Simulation summary

- Se6Sn2V (P-3m1, #164), under +3.38% shear between [1-100] and [0001]: PBE+D3(BJ) calculated bandgap energy 0.00 eV
- Cd5HgS6 (P3m1, #156): PET-OMat-S (machine-learned potential) (remark: without LO-TO splitting) highest-frequency Γ mode without LO–TO splitting 280 cm-1
- CsCl-type IRb (Pm-3m, #221): HSE06@PBE calculated direct band gap 4.466 eV; vs expt.: IRb (rocksalt, Fm-3m): band gap = 6.1 eV
- PbSiSn2 (P-4m2, #115): PBEsol (remark: doubtful) density of states within about 0.2 eV of the Fermi energy 0.119 states/eV per atom
- orthorhombic La2O7Ti2 (Cmc2_1, #36), -0.5% isotropic strain within the (010) plane: PBEsol lattice parameter along the a axis 3.873 angstrom, b lattice parameter 25.53 angstrom, c 5.501 angstrom, ρ_calc 5.930 g/cm³, mean NN distance 1.968 angstrom, distance from lanthanum to the closest atom in its first coordination shell 2.391 angstrom; vs expt.: unstrained La2O7Ti2 (monoclinic layered perovskite, P21): density = 5.78 g/cm³ (theoretical density from unit cell)
- Sn2SiC (R3m): r2SCAN+rVV10 calculated bandgap energy 0.00 eV
- Cd2MgS2Se (P3m1, #156), -0.8% isotropic strain within the (11-20) plane: PBEsol lowest Γ-point phonon frequency excluding acoustic modes (imaginary reported as negative) 33.10 cm-1
- Gd2In10Ni (I4/mmm, #139): PBE+U magnetic moment 1.14 Bohr magnetons per atom
- chalcopyrite As2SnZn (I-42d, #122): HSE06 calculated bandgap energy 0.59 eV; vs expt.: band gap = 0.7 eV
- hexagonal Mg2Ni: PET-OMat-S (machine-learned potential) atomic volume 17.0 Å³ per atom; vs expt.: volume = 17.25 Å³/atom (diffraction)
- Pb3SSe2 (I4/mmm, #139): HSE06@PBE calculated direct band gap 0.538 eV
- Co2TiV (Pmm2, #25): PBE atomic volume 12.4 Å³ per atom
- Cr2NbSi6 (C222, #21): BLYP calculated bandgap energy 0.00 eV
- GeTe, 2D form: PBEsol mean 2D Young's modulus 49.71 N/m
- Ag6ClHS2 (C2, #5): PET-OMat-S (machine-learned potential) ΔHf -0.10 eV atom⁻¹
- Hg2Te3Zn (I-4m2, #119): PBE0 calculated direct band gap 0.936 eV